DFT results

When rhombohedral AgO [R3̄, #148] is calculated with DFT (r2SCAN), the total magnetic moment per atom is 0.03 Bohr magnetons per atom.
When orthorhombic Pb₂CdF₆ [Immm, #71] is calculated with hybrid DFT (HSE06), the computed min. direct gap is 5.50 eV.
We ran DFT (r2SCAN) on hexagonal PbF₂ [P6̄2c, #190] and found that its volume is 16.0 Å^3/atom. In the lab, PbF2 (Fm-3m) shows a volume of 17.46 Å³/atom (diffraction).
When cubic SrLaCuTiO₆ [F4̄3m, #216] is calculated with DFT (r2SCAN), the volumetric mass density is 6.17 g/cc and the cohesive energy per atom is 5.93 eV atom⁻¹.
When tetragonal NaLiFe₂Se₄ [I4̄, #82] is calculated with r2SCAN+rVV10, the volumetric mass density is 3.89 g/cc and the cohesive energy per atom is 3.66 eV atom⁻¹.
We ran DFT (r2SCAN) on monoclinic Ti₄NbAlTe₂ [C2/m, #12] and found that its G-modulus is 59 GPa and its tensile modulus is 154 GPa.
When orthorhombic K₂Mn₃S₄ [Ibam, #72] is calculated with r2SCAN+rVV10, the computed band gap is 2.07 eV.
We ran DFT (r2SCAN) on tetragonal Sr₃Zn₆Ga₂Ge₄ [I4/mmm, #139] and found that its total magnetic moment per atom is 0.00 Bohr magnetons per atom.
When rhombohedral KCuF₆ [R3̄, #148] is calculated with DFT (r2SCAN), the formation energy per atom is -1.63 eV atom⁻¹.
We ran DFT (r2SCAN) on orthorhombic RhPdSi [Pnma, #62] and found that its volume is 13.8 Å^3/atom.
We ran r2SCAN+rVV10 on hexagonal BaNiSb [P6₃/mmc, #194] and found that its volumetric mass density is 6.37 g/cc, its energy relative to the most stable decomposition products is 124 meV atom⁻¹, its cohesive energy per atom is 4.01 eV atom⁻¹ and its density of states at the Fermi level is 0.84 per eV per atom.
When tetragonal Y₂ScAs₂ [P4/mbm, #127] is calculated with DFT-PBE, the computed band gap is 0.00 eV.
When Tl2InGaTe4 [I-42m] is calculated with DFT (r2SCAN), the formation energy per atom is -0.47 eV atom⁻¹.
When K3YCr2O6 [C2/m] is calculated with r2SCAN+U, the volumetric mass density is 4.23 g/cc and the energy relative to the most stable decomposition products is 52 meV atom⁻¹.
We ran DD-r2SCANH with spin-orbit coupling on tetragonal KPdPS₄ [P4₂/mnm, #136] and found that its computed band gap is 3.45 eV.
When monoclinic FePdOCl₃ [C2/m, #12] is calculated with r2SCAN+U+rVV10, the formation energy per atom is -0.95 eV atom⁻¹.
We ran DFT (r2SCAN) on tetragonal MgPd [P4/mmm, #123] and found that its volume is 15.7 Å^3/atom. When MgPd (Pm-3m) is measured, the volume is 15.19 Å³/atom (diffraction).
We ran r2SCAN+rVV10 on monoclinic Ag₅Fe₃Al₂S₁₀ [Pm, #6] and found that its volume is 20.7 Å^3/atom.
When cubic ordered Cs₀.₅Li₀.₅F [Fd3̄m, #227] is calculated with DFT-PBE, the volume is 18.8 Å^3/atom. Measurements on Cs0.5Li0.5F (C2/c) find a volume of 17.88 Å³/atom (diffraction).
We ran DFT-PBEsol on tetragonal Li₄SnS₄ [P4̄2₁c, #114] and found that its volumetric mass density is 2.76 g/cc. As measured, Li4SnS4 (orthorhombic, Pnma) has a density of 2.6 g/cm³ (100 K, X-ray density).
We ran r2SCAN+rVV10 on cubic LiAg₃HfSe₄ [P4̄3m, #215] and found that its total magnetic moment per atom is 0.00 Bohr magnetons per atom.
When orthorhombic Ni₃B [Pnma, #62] is calculated with DFT-PBE, the volume is 9.5 Å^3/atom. Experiment gives it a volume of 9.48 Å³/atom (293 K, diffraction).
We ran r2SCAN+U on tetragonal LiMnO₂ [I4₁/amd, #141] and found that its V_avg for complete Li removal is 3.33 V.
We ran DFT (r2SCAN) on cubic CeMn₂ [Fd3̄m, #227] and found that its maximum on-site magnetic moment is 3.73 μB, its magnetization is 0.00 T and its magnitude of the spin polarization at the Fermi level is 0.0 %.